First-principles data

Experimentally, unstrained LaNi5 (P6/mmm) has a = 5.013, c = 3.984 Å and a density of 8.3 g/cm³. When CaCu5-type LaNi5 (biaxial ε∥ = -0.8%, (0001) plane) is calculated with PBEsol, the a-axis lattice constant is 4.877 Å, the lattice constant c is 3.943 Å, the calculated density is 8.839 g/cm^3, the average distance from each atom to its closest neighbor is 2.488 Å, the shortest Ni–neighbor distance in the first coordination shell is 2.423 Å and the maximum first-shell bond length around nickel is 2.439 Å. When SrZrO3 (Pnma) is measured, the volume is 13.79 Å³/atom (diffraction). When cubic SrZrO3 is calculated with optB88-vdW, the average volume per atom is 14.5 Å3/atom. As measured, La2Co3 (Cmce) has a = 4.853, b = 10.35, c = 7.801 Å (on the paper's own axes). We ran PBE on orthorhombic La2Co3 (space group Cmce) (biaxial ε∥ = +2%, (001) plane) and found that its a-axis lattice constant is 4.864 Å, its cell length b is 10.52 Å, its lattice constant c is 7.525 Å, its calculated density is 7.842 g/cm^3, its average distance from each atom to its closest neighbor is 2.611 Å and its shortest Co–neighbor distance in the first coordination shell is 2.432 Å. When La2AgInSb4 (space group P-4m2) (at 3 GPa) is calculated with r2SCAN, the volumetric strain is -5.009 %. We ran PBEsol on trigonal Cu2ZnSnO4 (space group P-3m1) (at 2 gigapascals) and found that its magnetic moment per atom is 0.00 μB per atom. When trigonal B3AlN2As2 (space group P3m1) is calculated with PBEsol, the E_f is -0.21 eV/atom. We ran LDA on Fe3TlTe3 (space group P63/m) (+2% uniaxial strain along [0001]) and found that its DOS near EF (about ±0.4 eV) is 0.684 states/eV per atom, its degree of spin polarisation around EF is 30.74 % and its largest local magnetic moment (spin contribution) is 2.046 μ_B. We ran r2SCAN+rVV10 on trigonal SnGe2C (space group P3m1) and found that its a-axis lattice constant is 3.184 Å, its lattice constant c is 8.340 Å, its calculated density is 6.258 g/cm^3 and its average distance from each atom to its closest neighbor is 2.179 Å. As measured, unstrained BaTiO3 (Pm-3m) has a band gap of 3.41 eV (thermal gap from high-temperature equilibrium conductivity (above 600 C), conductivity minimum vs PO2). We ran RPBE on cubic BaTiO3 (space group Pm-3m) (same cell size and shape as PbTiO3) and found that its computed direct band gap is 1.967 eV. When Ba2FeTaO6 (space group P4/mmm) (-1% biaxial strain in the (001) plane) is calculated with vdW-DF-cx (remark: not the ground state), the computed energy gap is 0.00 eV. We ran PBE on hexagonal NiPdCu2In2 (space group P-6m2) and found that its calculated density is 9.150 g/cm^3, its average distance from each atom to its closest neighbor is 2.602 Å, its a-axis lattice constant is 4.505 Å, its lattice constant c is 5.387 Å and its mean bond length between the Pd site and its 11 nearest neighbours is 2.808 Å. Measurements on unstrained Si (phase not stated) find an electron mass of 0.19 m_e (lowest value of the anisotropic mass). We ran PBEsol on open-framework Si (Si24) (space group Cmcm) (biaxial ε∥ = +1.5%, (100) plane) and found that its average electron effective mass is 0.28 m_0. We ran r2SCAN on ZrAu (space group Pm-3m) (on the lattice of TiAu) and found that its computed energy gap is 0.00 eV. When orthorhombic ordered Zr0.25Ti0.75Si (space group Pmmm) is calculated with r2SCAN, the calculated density is 4.713 g/cm^3, the average distance from each atom to its closest neighbor is 2.687 Å, the a-axis lattice constant is 3.745 Å, the cell length b is 3.854 Å, the lattice constant c is 8.473 Å and the mean bond length between the Zr site and its 12 nearest neighbours is 2.849 Å. When VMo2CrN4 (space group P-3m1) is calculated with LDA, the DOS near EF (about ±0.2 eV) is 0.499 states/eV per atom. We ran PW91 on D022 NbAl3 (space group I4/mmm) (+3.6% uniaxial strain along [001], other dimensions held) and found that its DOS near EF (about ±0.2 eV) is 0.150 states/eV per atom, its strain energy is 16.21 meV/atom and its longitudinal stress in uniaxial tension (+) or compression (−) is 8.649 GPa. When hexagonal CrSe2 (space group P6_3/mmc) (biaxial ε∥ = +1%, (0001) plane) is calculated with rev-vdW-DF2 (remark: without LO-TO splitting), the highest-frequency Γ mode without LO–TO splitting is 391 1/cm. We ran LDA on hexagonal Rb2Te (space group P6_3/mmc) (at 3 gigapascals) and found that its volumetric strain is -11.78 %. When Ag2As2S3Te3 (space group Cm) (+1% biaxial strain in the (001) plane) is calculated with PBE, the a-axis lattice constant is 11.03 Å, the cell length b is 8.350 Å, the lattice constant c is 8.456 Å, the calculated density is 4.514 g/cm^3, the average distance from each atom to its closest neighbor is 2.478 Å and the shortest Ag–neighbor distance in the first coordination shell is 2.583 Å. We ran r2SCAN on YAl5N6 (space group P-3m1) (at 8 GPa) and found that its average volume per atom is 9.0 Å3/atom. We ran PBEsol on cubic EuZn3 (space group Fm-3m) and found that its Fermi velocity averaged over the Fermi surface is 2.619 10⁵ m/s and its largest local magnetic moment (spin contribution) is 6.441 μ_B. When Ga3PAs2 (space group Cc) is calculated with r2SCAN, the E_f is -0.48 eV/atom. We ran SevenNet-0 (machine-learned potential) on rhombohedral Hf3V2N5 (space group R-3m) (biaxial ε∥ = +3%, (0001) plane) and found that its average volume per atom is 10.9 Å3/atom. We ran rev-vdW-DF2 on rhombohedral GeSi6C7 (space group R3m) (at 3 gigapascals) and found that its average volume per atom is 10.9 Å3/atom.